Calculated properties

Co2Ni3Pt4 (001) [C2/m], slab thickness = 12.8 Å by HSE (remark: doubtful: it includes the strain energy of another functional's geometry) => surface energy σ 1.13 J/m2
Ga2IrLaPt [Cmme], tin-for-gallium substitution (5-fold site), substituted fraction x = 1/12 by r²SCAN => ΔE_sub 0.67 eV
Ga2InSe2Te [Cm], freestanding sheet, 1L by HSE06+D3(BJ) => theoretical band-gap energy 2.04 eV
BiNbO4 (010) [C2/c], slab thickness = 11.2 Å by r2SCAN+D3(BJ)-ATM => theoretical smallest valence-to-conduction band gap at the same k-point 3.158 eV; vs experiment: bulk BiNbO4 (P-1): band gap 3.36 eV (powder, diffuse reflectance)